LDA gives CaMgPd$_{6}$ [P4/mmm, tetragonal] a mean atomic volume of 15.3 Å³ per atom. HSE06 gives MoP [P-6m2] (+1.5% shear strain between [0001] and [11-20]) a min. optical phonon freq. at Γ (imag. as negative) of 407.1 cm^-1. HSE06 gives InBNP [R3m, rhombohedral] (at 10 GPa) a mean atomic volume of 12.9 Å³ per atom. HSE06 gives Cs$_{2}$Rb$_{2}$BeAsP [R3m, rhombohedral] a calculated minimum vertical band gap of 1.656 eV. WC predicts that Zr2CrAu [Fm-3m] (remark: doubtful: it includes the strain energy of another functional's geometry) has a formation energy per atom of -0.09 eV per atom. PBEsol gives ordered InP$_{0.5}$Sb$_{0.5}$ [R3m, rhombohedral] a single-crystal elastic constant C33 of 98.64 GPa, a single-crystal elastic constant C44 of 21.20 GPa, a ν (Hill average) of 0.300, an empirically estimated Vickers hardness of 3.584 GPa, a longitudinal sound velocity v$_{l}$ (polycrystalline) of 3.953 km s⁻¹ and an isotropic aggregate V$_{S}$ of 2.112 km s⁻¹. PBEsol gives Mg3AgCu2 [P-3m1] a calculated band gap E$_{g}$ of 0.00 eV. r2SCAN predicts that CsRbZnS [F-43m] has a formation energy per atom of -0.59 eV per atom. r²SCAN+D3(BJ) gives Nb$_{2}$PtS$_{4}$Se$_{2}$ [P3m1, trigonal] a density of states within about 0.2 eV of the Fermi energy of 0.482 states/eV per atom. PET-MAD-S 1.6 (machine-learned potential) predicts that Cd$_{2}$Zr$_{2}$Zn [I4/mmm, tetragonal] has a single-crystal elastic constant C44 of 60.07 GPa, a ν (Hill average) of 0.328, a longitudinal sound velocity v$_{l}$ (polycrystalline) of 4.024 km s⁻¹, an isotropic aggregate V$_{S}$ of 2.034 km s⁻¹ and an elastic Debye temperature θ$_{D}$ of 250.0 K. r2SCAN gives AuAg$_{2}$ [C2/m, monoclinic] (-0.75% biaxial strain in the (001) plane) (remark: without LO-TO splitting) a highest phonon wavenumber at q = 0 (without LO–TO splitting) of 160 cm^-1. PET-OMat-S (machine-learned potential) gives Al$_{7}$NAs$_{6}$ [R3m, rhombohedral] (remark: without LO-TO splitting) a highest phonon wavenumber at q = 0 (without LO–TO splitting) of 684 cm^-1. MACE-MPA-0 (machine-learned potential) gives ordered Ba$_{0.5}$Sr$_{0.5}$Au$_{2}$ [Immm, orthorhombic] a B$_{0}$ of 44 GPa. PBEsol gives LaIrGe$_{2}$Sn [I4mm, tetragonal] a B$_{0}$ of 107 GPa. r2SCAN gives LaSc$_{3}$S$_{4}$ [Pm$\bar{3}$m, cubic] (+1.5% biaxial strain in the (001) plane, other dimensions held) a density of states within about 0.2 eV of the Fermi energy of 0.606 states/eV per atom, an energy relative to the unstrained structure of 6.929 meV/atom and a half-trace of the in-plane stress tensor (compression negative) of 3.455 GPa. r2SCAN gives Rh2CuAl3 [P-3m1] a mean atomic volume of 13.2 Å³ per atom. HSE06 gives CaSnS2 [P4/mmm] (+3% biaxial strain in the (001) plane) an energy relative to the unstrained structure of 17.58 meV/atom and a half-trace of the in-plane stress tensor (compression negative) of 3.709 GPa. PBEsol predicts that VZn3 [Pm-3m] has a mean atomic volume of 13.2 Å³ per atom. In the lab, it shows a volume of 14.24 Å³/atom (diffraction). HISS predicts that ordered Be$_{2}$Zr$_{0.5}$Ti$_{0.5}$ [Immm, orthorhombic] (-1% biaxial strain in the (001) plane) has a calculated band gap E$_{g}$ of 0.00 eV. PBEsol predicts that MgZn$_{5}$S$_{4}$Se$_{2}$ [P3m1, trigonal] (+1% biaxial strain in the (0001) plane) has a min. optical phonon freq. at Γ (imag. as negative) of 34.53 cm^-1, an average electronic part of the relative permittivity of 6.100, a mean long-wavelength refractive index of 2.470 and a birefringence Δn (n$_{e}$ − n$_{o}$) of -0.024. PET-OMAD-S (machine-learned potential) predicts that InAl$_{5}$Sb$_{6}$ [R3, rhombohedral] has a G$_{Hill}$ of 25.25 GPa, a Young's modulus E in the Hill approximation of 64.75 GPa, a single-crystal elastic constant C11 of 85.89 GPa, a single-crystal elastic constant C12 of 35.87 GPa, a single-crystal elastic constant C13 of 26.41 GPa and a single-crystal elastic constant C33 of 96.50 GPa. rVV10 gives Sb$_{4}$O$_{2}$S$_{2}$TeSe [Cm, monoclinic] a m$_{h}$* (harmonic average over directions) of 0.447 m0, a G$_{Hill}$ of 14.72 GPa, a Young's modulus E in the Hill approximation of 37.46 GPa, a Γ-point frequency of the computational cell's topmost phonon branch of 540.4 cm^-1, a Sb$_{2}$OSSe–Sb$_{2}$OSTe mixing energy (C2/m endmembers as reference) of 3.123 meV/atom and a ν (Hill average) of 0.273. r2SCAN predicts that Cs$_{3}$Br$_{2}$I [P$\bar{3}$m1, trigonal] has a mean atomic volume of 52.2 Å³ per atom. PBEsol gives ordered MgS$_{0.5}$Se$_{0.25}$Te$_{0.25}$ [Pm, monoclinic] a formation energy per atom of -1.20 eV per atom.